Computed values

Within PBEsol, GaSbP2 in P-4m2 (on the lattice of GaAlP2) is found to have a wavenumber of the lowest-lying optical phonon at the Brillouin zone centre (negative if imaginary) of -94.59 1/cm.

NaAgO2 in C2/m (+1.5% shear strain between [010] and [100]) was studied in PBEsol, where its elastic strain energy equals 0.150 meV atom⁻¹ and its σ_shear equals 0.245 GPa.

sulvanite-type Cu3TaS4 in P-43m was studied in PBE, where its conduction-band effective mass equals 1.30 m_e.

Cu1 Pt1 Sc2 V2 in P4/mmm (pressure: 8 GPa) was studied in PBEsol, where its volumetric change equals -5.416 %.

Within r2SCAN, a 2D form of molybdenum ditelluride is found to have an E_vac − E_CBM of 3.93 eV.

Within PET-OMat-S (machine-learned potential), Co2NiAg in I4/mmm is found to have a wavenumber of the lowest-lying optical phonon at the Brillouin zone centre (negative if imaginary) of 126.2 1/cm.

Al1 B2 Ga1 N4 in Amm2 was studied in r2SCAN, where its theoretical band gap Eg equals 3.67 eV.

Hg1 S2 Zn1 in P3m1 (under biaxial strain of +0.8% in the (0001) plane) was studied in LDA, where its volume equals 21.8 A^3/atom.

Cd2 Se1 Te1 in P3m1 (uniaxially strained by -1% along [1-100]) was studied in AM05, where its volume equals 31.5 A^3/atom.

Al2 As1 P1 in P-4m2 was studied in PBE, where its volume equals 22.2 A^3/atom.

B6 Co21 Lu2 in Fm-3m was studied in PBE, where its unit cell dimension a equals 10.61 Å.

Mo1 Se2 Te2 Ti1 in P-6m2 (at the lattice parameters of WMoSe2Te2) was studied in PBE+D3(BJ), where its average DOS within approximately ±0.2 eV of the Fermi level equals 0.545 states/eV per atom.

Within PBE, mercuric oxide in P63mc is found to have a density of 9.671 g/cm^3, an average nearest-neighbor distance of 2.276 Å, a unit cell dimension a of 3.817 Å, a lattice parameter c of 5.896 Å and a minimum distance from Hg to any other atom of 2.276 Å. In the lab, HgO (montroydite, Pnma) shows a density of 11.211 g/cm³ (298 K, X-ray cell volume).

Within PET-OMat-S+D3(BJ) (machine-learned potential), hydrogen chloride in I4mm (pressure: 3 GPa) is found to have a volume of 15.5 A^3/atom. When HCl (Cmc21) at ambient pressure is measured, the volume is 19.77 Å³/atom (diffraction).

Cl6 Cs2 Gd1 Rb1 in Fm-3m was studied in PBE+U, where its volume equals 39.4 A^3/atom.

Within MACE-MPA-0 (machine-learned potential), Ge2 O8 Si1 Sn1 in Immm is found to have an arithmetic mean of the Voigt and Reuss shear moduli of 114.8 GPa, an aggregate Young's modulus Y (VRH) of 290.9 GPa, a ν (Hill average) of 0.267, a vL (polycrystal) of 7.886 km s⁻¹, a transverse sound velocity vt of the polycrystalline aggregate of 4.449 km s⁻¹ and a Debye temperature derived from elastic moduli of 683.5 K.

anatase hafnium oxide was studied in LDA, where its theoretical band gap Eg equals 4.32 eV. In experiments on HfO2 (phase not stated), the band gap is 5.8 eV (approximate value).

copper aluminum oxide in P4mm was studied in MACE-MPA-0 (machine-learned potential) (remark: without LO-TO splitting), where its top zone-centre optical mode equals 718 1/cm. Experimentally, CuAlO2 (rhombohedral delafossite, R-3m) has a highest zone-centre phonon of 767.2 cm⁻¹ (Raman spectroscopy).

beta-MgCl2 in P-3m1 (+1% biaxial strain in the (0001) plane) was studied in PBEsol+D3(BJ), where its wavenumber of the lowest-lying optical phonon at the Brillouin zone centre (negative if imaginary) equals 171.9 1/cm.

GeBiGaS4 in I-4m2 (at 0.5 GPa) was studied in PET-OMat-S (machine-learned potential), where its volume equals 22.1 A^3/atom.

Within PBE, CdMgS2 in P3m1 is found to have a volume of 24.6 A^3/atom.

Within PBE, N1 Nb1 O1 in I41md is found to have a unit cell dimension a of 3.933 Å, a lattice parameter c of 10.38 Å, a density of 5.085 g/cm^3, an average nearest-neighbor distance of 1.939 Å, a d_min(O–first shell) of 1.971 Å and a longest O–X distance (X = first-shell neighbor) of 1.971 Å.

Al3GaO6 in Cm (-4.5% biaxial strain in the (010) plane, other dimensions held) was studied in r2SCAN (remark: doubtful), where its direction-averaged hole mass mh (harmonic mean) equals 3.201 m_e.

Within PBEsol, Hf1 O6 Sr1 Ti2 in Imm2 is found to have an average DOS within approximately ±0.2 eV of the Fermi level of 0.414 states/eV per atom, a near-EF spin polarization of 93.34 % and a largest atomic spin magnetic moment of 0.575 μ_B.

Li2 Nb1 O6 Ta1 in Amm2 was studied in PBEsol, where its formation energy equals -2.55 eV/atom.

SnO2 in P213 was studied in PBEsol, where its theoretical minimum direct band gap equals 2.208 eV. In the lab, SnO2 (rutile, P42/mnm) shows a band gap of 3.7 eV (0 K).

MgCdZn2O4 in C2 (C2 order) was studied in PBE (remark: doubtful: it relaxed to a cell whose proportions differ from the given one's by over 8%), where its volume equals 14.0 A^3/atom.

Within PBE, potassium nickel trifluoride in P4/mmm is found to have a largest atomic spin magnetic moment of 1.637 μ_B. Measurements on KNiF3 (perovskite, Pm-3m) find an ordered moment of 1.9 μB (for Ni, neutron diffraction).

Within r2SCAN, RbAuSe in Cmcm (+4.5% biaxial strain in the (001) plane) is found to have an elastic strain energy of 10.57 meV atom⁻¹ and a mean biaxial stress (tension positive) of 1.030 GPa.

Within r²SCAN+rVV10, rock-salt cadmium selenide (remark: doubtful) is found to have an average DOS within approximately ±0.2 eV of the Fermi level of 0.064 states/eV per atom.

Within r2SCAN, In1 Li3 O2 in Cmme is found to have a formation energy of -1.32 eV/atom.

Mo3 N4 Ti1 in P-3m1 (under biaxial strain of +1% in the (0001) plane) was studied in SevenNet-l3i5 (machine-learned potential), where its volume equals 10.3 A^3/atom.